Computed values

r2SCAN+rVV10 run on PbGeI4 (C2/m), sheet, 3 layers finished: energy of cleavage = 0.21 J m-2
r2SCAN run on RbAuF₆ (R3̄), v_F× defect, calculated in a cell of 24 atoms finished: total spin magnetic moment of the cell = 1 μB, largest atomic spin magnetic moment = 0.426 μB
HSE06 run on Y₃GaSe₂ (Immm), (010) slab, 8.6-Å-thick slab finished: calculated VBM–CBM gap = 0.00 eV
HSE06 run on Ag2GeTe3 (Cmc21), (010) surface, 11.4 Å film finished: ionization potential = 5.46 eV
WC run on K₂HfH₆ (P6̄2m), (101̄0) slab, 5.4-Å-thick slab (remark: doubtful: it includes the strain energy of another functional's geometry) finished: surface energy per unit area = 0.42 J m-2
SevenNet-l3i5 (machine-learned potential) run on CsCl-type HfRu finished: ΔH_f = -0.81 eV/atom; vs experiment: formation enthalpy -183.6 kJ/mol (calorimetry)
HSE06 run on AgCd₂AlO₄ (I4̄2m), (100) slab, 5.1-Å-thick slab finished: mean nearest-neighbour (NN) spacing = 1.903 Å, z_max − z_min of the slab's atomic positions = 3.982 Å, shortest interatomic distance = 1.739 Å
r2SCAN run on Sc6N5 (C2/m) finished: a-axis length = 5.536 Å, unit-cell parameter b = 9.571 Å, unit cell dimension c = 5.533 Å, D_calc = 4.086 g/cm^3, mean nearest-neighbour (NN) spacing = 2.182 Å, conventional-cell β = 109.6 °
PET-OMAD-S (machine-learned potential) run on Ca₂ZnNSb (P4/mmm) finished: incompressibility = 72 GPa
MACE-MPA-0 (machine-learned potential) run on CsKAcBiTe₄ (P2/m) finished: ΔH_f = -1.06 eV/atom
r2SCAN run on TiCu₂Al (P4mm), v_Cu× defect (next to 1 Al, 4 Cu and 4 Ti), 48-atom simulation cell, with respect to the elemental phases (remark: doubtful) finished: formation energy E_f = 1.32 eV
PBEsol run on Y2SnC (R-3m), (11-20) surface, 3.6 Å film finished: E_vac − E_F = 2.67 eV
r2SCAN+rVV10 run on Sr2MnTeO6 (I4/m), (100) surface, 5.6 Å film (remark: not the ground state) finished: ionization potential = 5.36 eV
r2SCAN+rVV10 run on NbCoSi (P4/nmm), (001) slab, 6.2-Å-thick slab finished: E_vac − E_F = 3.48 eV
r2SCAN+SOC run on MgHfZrZn (P4mm), (110) slab, 6.5-Å-thick slab finished: density of electronic states g(E) within roughly 0.2 eV on either side of the Fermi level = 1.002 states/eV per atom
PBEsol run on NiSn (P6₃/mmc), (101̄0) slab, 13.6-Å-thick slab finished: density of electronic states g(E) within roughly 0.2 eV on either side of the Fermi level = 0.557 states/eV per atom
r2SCAN+SOC run on Pt₇Cu₄ (P1̄), (010) slab, 9.2-Å-thick slab finished: E_vac − E_F = 5.10 eV
r2SCAN+rVV10 run on LaCoC (P21/c), (010) surface, 9.3 Å film finished: surface energy per unit area = 1.58 J m-2
LDA run on Ni3Sn-type La3Al (P63/mmc), (0001) surface, 13.4 Å film finished: E_vac − E_F = 3.38 eV
MACE-MPA-0+D3(BJ) (machine-learned potential) run on Sb₂STe₂ (Pm) (remark: without LO-TO splitting) finished: maximum zone-center phonon frequency (no LO-TO splitting) = 226 1/cm
PBEsol run on BaPtZn₃ (I4mm) finished: density of electronic states g(E) within roughly 0.4 eV on either side of the Fermi level = 0.481 states/eV per atom
PBEsol run on Pb4SeTe3 (P-1) (remark: doubtful) finished: m_e* = 0.12 m0
MACE-MPA-0 (machine-learned potential) run on palmierite-type Ba₃Nb₂O₈, Sn_Nb defect, 1 out of 4 finished: ΔE_sub = 5.68 eV
r2SCAN run on Ti₂MnFeRh₂Al₂ (P4̄m2), v_Al× defect, 32-atom simulation cell, with respect to the elemental phases (remark: doubtful) finished: formation energy E_f = 3.07 eV
PBEsol run on CrFe3Sb4 (P-3m1), In substituting for Sb (next to 3 Cr and 3 Fe), 1 in 16 finished: ΔE_sub = 1.08 eV
MACE-MPA-0 (machine-learned potential) run on Ti₄CuAl (P4/mmm), Ti_Cu× defect, 24-atom simulation cell, with respect to the elemental phases finished: formation energy E_f = 0.98 eV
MACE-MPA-0 (machine-learned potential) run on IrRhAl₂ (Fm3̄m) finished: volume = 13.6 A^3/atom
PBEsol run on ZnCd₃As₄O₁₄ (P1) finished: ΔH_f = -1.30 eV/atom
HSE06 run on ordered Mg₀.₅Cd₀.₅S (Pmmn), (010) slab, 7.9-Å-thick slab finished: ionization potential = 5.85 eV
HSE06 run on Al₃B₂N₅ (R3m), v_N× defect (site 2 of 5), calculated in a cell of 40 atoms (remark: doubtful) finished: total spin magnetic moment of the cell = 0.500 μB, largest atomic spin magnetic moment = 0.073 μB
PBEsol run on Co₂NiAgAl₄ (C2/m), Ir_Co defect, 1 out of 8 finished: density of electronic states g(E) within roughly 0.4 eV on either side of the Fermi level = 0.459 states/eV per atom
rev-vdW-DF2 run on TiSn2S6 (P-31m) finished: ΔH_f = -0.75 eV/atom